Simulation summary

Crystal, Symmetry, Case, Method, Remark, Result, expt.
LiFeCl₄, Cmmm, -, PBE0, doubtful: the result may have an error that comes from the set-up or the analysis, largest spin moment on one atom 4.178 μB, -
FrLuSe₂, R3̄m, +1.6% biaxial strain in the (10-10) plane, r2SCAN, -, strain normal to the (10-10) plane -0.982 %, -
Bi₄S₄ICl₃, P3m1, -, HSE06+D3(BJ), -, elastic constant C44 10.28 GPa; highest zone-centre vibration of the computed cell 272.9 cm⁻¹; energy of mixing from BiSCl and BiSI in the P3m1 structure 7.187 meV/atom; Poisson's ratio (Hill average) 0.278, -
Ag₂ZnGeTe₄, I4̄2m, -, BEEF-vdW, -, density of states within about 0.2 eV of the Fermi level 0.150 states/eV per atom, -
BeZnGeSiAs4, I-4, -, rSCAN, doubtful: it includes the strain energy of another functional's geometry, formation energy -0.25 eV per atom, -
RhPtZnGa, Pmmm, -, r2SCAN, -, electron-phonon coupling constant λ 0.211; electrons' mean free path at 300 K 24.77 nm, -
Cd₂HgSTe₂, Imm2, -, TASK, -, mean electron effective mass 0.10 electron masses, -
KIF₂, P6₃/mmc, +1.5% biaxial strain in the (10-10) plane, HSEsol, -, computed band gap 2.86 eV, -
ordered Sn₀.₂₅Si₀.₇₅, Cmcm, -3% biaxial strain in the (001) plane, GFN1-xTB (tight binding), -, "energy relative to the unstrained cell 19.25 meV/atom; mean in-plane stress, positive in tension -4.264 GPa", -
fluorite-type nickel disilicide, -, +2.4% biaxial strain in the (111) plane, r2SCAN+rVV10, -, "density of states within about 0.2 eV of the Fermi level 0.286 states/eV per atom; mean Fermi velocity 6.519 10⁵ m/s; Drude plasma energy (mean over directions) 5.460 eV; Drude plasma energy (in the basal plane) 5.614 eV; Drude plasma energy (along c) 5.138 eV; resistivity times mean free path, ρλ (mean over directions) 13.35 10⁻¹⁶ Ω m²", unstrained NiSi2 (Fm-3m): plasma energy = 4.6 eV
CaPdTe, P6̄m2, -, vdW-DF3-opt1, -, formation energy -1.06 eV per atom, -
LaInOSe₂, Aem2, -, PBE0, -, volume 23.1 Å³ per atom, -
chromium(III) selenide, R3̄c, -, LDA, doubtful: it includes the strain energy of another functional's geometry, formation energy -0.30 eV per atom, "Cr2Se3 (γ): formation enthalpy = -246.7 kJ/mol (298.15 K, from Gibbs energy at 453 K and calorimetric entropies, electrochemical cell)"
RbNaTeCl₆, P312, -, PBEsol, doubtful: two programs disagree under PBEsol, hole mass (harmonic mean over directions) 4.468 m_e, -
SrB₂PtO₆, R3̄, +3% biaxial strain in the (11-20) plane, mTASK, -, computed smallest direct gap 3.072 eV, -
LiRb2N, P-4m2, -, rev-vdW-DF2, -, density of states within about 0.4 eV of the Fermi level 0.658 states/eV per atom; highest zone-centre vibration of the computed cell 451.8 cm⁻¹, -
PN₂F₅, P1, -, r2SCAN+D3(BJ), doubtful, bulk modulus 6 GPa, -
CaCuSb, P4/nmm, -, PBEsol, -, density of states within about 0.4 eV of the Fermi level 0.174 states/eV per atom; highest zone-centre vibration of the computed cell 206.0 cm⁻¹, -
scandium oxysulfide, P3̄m1, -, mBJ, doubtful, hole mass (harmonic mean over directions) 0.917 m_e, -
MgAl₂Se₄, I4̄, -, PBEsol, -, elastic Debye temperature 254.2 K, -
Te, P3121, -, r2SCAN, without LO-TO splitting, highest zone-center phonon frequency 144 cm⁻¹, "highest zone-centre phonon = 141.1 cm⁻¹ (hexagonal (trigonal) tellurium, Raman)"
GaB₃As₃Sb, P3m1, -, r2SCAN, -, computed smallest direct gap 0.526 eV, -
CsAlSeS, Ama2, -, r2SCAN, -, mean electron effective mass 0.37 electron masses, -
La₂AuGe, Amm2, -, HSE06, -, density of states within about 0.2 eV of the Fermi level 0.631 states/eV per atom; mean Fermi velocity 3.141 10⁵ m/s; shear modulus (Hill average) 29.78 GPa; Young's modulus (Hill average) 77.46 GPa; Poisson's ratio (Hill average) 0.301; longitudinal speed of sound in a polycrystal 3.580 km/s, -